Ca3Cu2O5 (space group Immm) was studied in r²SCAN+U, where its net spin moment equals 0.00 μB/atom.
MgTi4O9 (space group P-1) was studied in DFT-HSE06, where its net spin moment equals 0.00 μB/atom.
Within r²SCAN+U, SrAc2MoO6 (space group P21/c) is found to have a crystal density of 7.77 g/cm3 and an energy relative to competing phases of 34 meV atom⁻¹.
KCN3 (space group P1) was studied in DFT-HSE06, where its calculated minimum vertical gap between the valence and conduction bands equals 5.41 eV, its crystal density equals 1.84 g/cm3 and its energy relative to competing phases equals 84 meV atom⁻¹.
WO2 (space group P42/mnm) was studied in r²SCAN+U, where its modulus of elasticity in shear equals 99 GPa and its elastic modulus equals 264 GPa.
Within r²SCAN+D4, Cu6AsSe (space group P4mm) is found to have a modulus of elasticity in shear of 23 GPa and an elastic modulus of 60 GPa.
Mn2Sb2O7 (space group P31) was studied in r²SCAN+U, where its average volume per atom equals 12.0 Å³ per atom. In experiments on Mn2Sb2O7 (P3121), the volume is 11.80 Å³/atom (diffraction).
Within r²SCAN+rVV10, HgGa2Ge2Si4Se2 (space group P-3m1) is found to have a bulk modulus B0 of 42 GPa.
In4AsSe (space group P-3m1) was studied in r²SCAN+rVV10, where its net spin moment equals 0.00 μB/atom.
FeSi-type RhSn was studied in the Boltzmann equation for a metal (r²SCAN, scaled by Ziman's formula, with PBEsol's spin-orbit correction), where its phonon-limited resistivity at 77 K from the Ziman formula (r2SCAN, including any spin-orbit correction) equals 8.86 μΩ cm.
Within r²SCAN, with independent particles, Ta4WAs5 (space group I41) is found to have a film k at 193 nm of 2.75, a thin-film refractive index (n) at λ = 193 nm of 2.51 and a thickness giving an optical density (OD) of 3 at a wavelength of 193 nm of 37 nm.
spinel MgIn2O4 (space group Fd-3m) (temperature: 300) was studied in DFT-r2SCAN, where its c-axis κ_lat at 300 K from first-principles Boltzmann transport (r²SCAN) equals 24.69 W m⁻¹ K⁻¹.
Within r²SCAN+rVV10, AgIr2Te4 (space group P-3m1) is found to have a modulus of elasticity in shear of 32 GPa and an elastic modulus of 84 GPa.
Li2ZnAl2(CN2)5 (space group C222) was studied in B3LYP, where its lowest optical phonon frequency at Γ equals 30 cm-1 and its top of the phonon spectrum at Γ with the LO–TO correction applied equals 2313 cm-1.
Within DFT-r2SCAN, CsTi4Ge2Si2Te4 (space group Cmmm) is found to have a crystal density of 5.22 g/cm3, an energy relative to competing phases of 29 meV atom⁻¹, a cohesive energy of the solid of 4.26 eV per atom and a Fermi-level density of states of 0.35 per eV per atom.
Within DFT-r2SCAN, HfTiB4 (space group P6/mmm) is found to have a bulk modulus B0 of 257 GPa.